DFT results

crystal, space group, case, functional, result, experiment
Cd3SeTe2, I-4m2, -, MACE-MPA-0 (machine-learned potential), volume 34.5 Å³ per atom, -
Sc3InAl2N6, "P4mm, no. 99", ε_biax = +1.6% in the (001) plane, PET-MAD-S 1.6 (machine-learned potential), "energy relative to the unstrained cell 6.301 meV/atom; mean in-plane stress, positive in tension 5.692 GPa", -
rock salt CdTe, "Fm-3m, no. 225", -, MACE-MPA-0 (machine-learned potential), volume 29.0 Å³ per atom, CdTe (F-43m): volume = 34.01 Å³/atom (diffraction)
KI, "Fm-3m, no. 225", -, DFT-r2SCAN, bulk modulus 13 GPa, "bulk modulus = 12.15 GPa (rock salt, single crystal, 298 K, adiabatic, ultrasonic pulse)"